Computed values

Crystal; Space group; Case; Method; Remark; Result; measured
orthorhombic ordered In0.5Al0.5P0.5As0.5; Pmm2, no. 25; -3.6% biaxial strain in (010), no Poisson relaxation; WC; -; calculated band gap 0.82 eV; -
orthorhombic BiRu2Mn; Immm, no. 71; -; HSE06; -; "density of states within about 0.4 eV of the Fermi level 0.370 states/eV per atom; spin polarisation near the Fermi level 55.97 %; largest spin moment on one atom 4.241 μB"; -
rock-salt zinc telluride; Fm-3m, no. 225; -; PET-OMAD-S (machine-learned potential); -; volume 22.7 Å³/atom; ZnTe (F-43m): volume 28.08 Å³/atom (diffraction)
hexagonal Sr3Na3AsSb2; P-62m, no. 189; under an applied pressure of 6 GPa; DSH; -; calculated smallest direct gap 1.900 eV; -
monoclinic Al2Se5; C2/m, no. 12; -2% uniaxial deformation along [010]; r2SCAN+D3(BJ); without LO-TO splitting; top optical phonon 464 cm-1; -
tetragonal Mo2V; I4/mmm, no. 139; -; BEEF-vdW; -; "density of states within about 0.2 eV of the Fermi level 0.557 states/eV per atom; mean Fermi velocity 6.470 10⁵ m/s"; -
tetragonal CuLiAu6Sc4; I4mm, no. 107; -; SevenNet-0 (machine-learned potential); -; lowest optical phonon at the zone centre (negative if imaginary) 24.90 cm⁻¹; -
orthorhombic SrBa2O3; Immm, no. 71; -; SevenNet-0 (machine-learned potential); without LO-TO splitting; top optical phonon 309 cm-1; -
monoclinic NbTlOBr4; C2, no. 5; +3.6% [010]/[100] shear strain; r2SCAN+rVV10; -; "energy relative to the unstrained cell 1.308 meV/atom; shear stress 0.430 GPa"; -
tetragonal Cs2SeI4; I4/mmm, no. 139; biaxial ε∥ = -2.4%, (001) plane; WC; -; "energy relative to the unstrained cell 2.681 meV/atom; mean in-plane stress, positive in tension -0.356 GPa"; -
BaTa2O6; P4/mmm; -; PBEsol; -; calculated band gap 2.20 eV; BaTa2O6 (orthorhombic): band gap 4.1 eV
CaCdO2; P4/mmm; -; HSE12; without LO-TO splitting; top optical phonon 421 cm-1; -